Computed values

Formula & Symmetry & Case & Functional & Result & measured \\
\hline
Co2GaF7 & P63/mmc & - & r2SCAN+U & volumetric mass density 4.34 g/cc; E$_{compound}$ − E$_{competing}$ phases 237 meV/atom & - \\
TaAs$_2$ & P4/nmm & - & the learned potential PET-MAD, at its own relaxed structure and not DFT's & volume after relaxation with a machine learning potential 17.69 Å3/atom; MLIP formation energy (MLIP-relaxed structures) -0.292 eV per atom; machine-learned force field energy above the hull of competing phases at MLFF-optimised geometries 233 meV/atom & - \\
orthorhombic BiNbO$_4$ & - & - & r2SCAN & cell volume per atom 14.0 Å3/atom & volume 13.83 Å³/atom (diffraction) \\
Mg$_3$MnScN$_4$ & P2$_1$/c & - & r2SCAN & calculated direct band gap 0.46 eV & - \\
BaO & P6$_3$/mmc & - & r2SCAN & volumetric mass density 5.12 g/cc; cohesion energy 5.16 eV per atom & BaO (Fm-3m): cohesive energy 5.15 eV per atom (from formation heats); BaO (rock salt, Fm-3m): density 5.992 g/cm³ (298 K, X-ray density) \\
Nb$_3$Mn$_3$BeSi$_2$ & P-62m & double counting: fixed, bands: pbesol, kelvin: 600 & PBEsol+DMFT at 600 K with a fixed double counting, paramagnetic & paramagnetic DMFT band gap 0.0 eV; ratio of the DMFT effective mass to the band mass 2.58; Sommerfeld parameter γ per f.u. in dynamical mean-field theory (DMFT) 27.9 mJ/(mol K²); largest screened local moment along one axis from paramagnetic DMFT 1.43 μ_B; largest single-axis instantaneous local moment from dynamical mean-field theory 2.47 μ_B & - \\
Yb$_2$MoN$_4$ & P2$_1$/c & - & r2SCAN & ΔE$_f$ -1.10 eV per atom & - \\
MgGa$_2$C$_2$ & P3 & - & r2SCAN & calculated band gap E$_g$ 0.00 eV & - \\
Ti2Ni4P3 & Amm2 & - & r2SCAN+rVV10 & cell volume per atom 11.8 Å3/atom & - \\
ThScAu2InSn & P3m1 & - & r2SCAN & cell volume per atom 23.4 Å3/atom & - \\
Sr$_5$ZnP$_4$ & Pnma & spin-paired calculation & r2SCAN & cell volume per atom 27.1 Å3/atom & - \\
SrScCoRuAg & P3m1 & - & r2SCAN & volumetric mass density 6.04 g/cc; E$_{compound}$ − E$_{competing}$ phases 192 meV/atom; cohesion energy 4.09 eV per atom; D(E$_F$) 0.65 per eV per atom & - \\
Sc$_2$Ge$_2$TeF$_{13}$ & P-1 & - & GW (G0W0 from HSE06) & calculated band gap E$_g$ 0.89 eV & - \\
anti-Ruddlesden-Popper Ca$_4$Sb$_2$O & - & - & r2SCAN & K$_0$ 54 GPa & - \\
Mn2Ga6P & R-3m & - & r2SCAN & maximum local magnetic moment 1.69 μ_B; J$_s$ 0.00 T; absolute spin polarisation at the Fermi level 0.00 %; energy of the lowest non-ferromagnetic order relative to the ferromagnetic state -127 meV per magnetic atom & - \\
Cu2NiWO5 & P-1 & - & r2SCAN+U & maximum local magnetic moment 1.71 μ_B; J$_s$ 0.00 T; energy of the lowest non-ferromagnetic order relative to the ferromagnetic state -1 meV per magnetic atom & - \\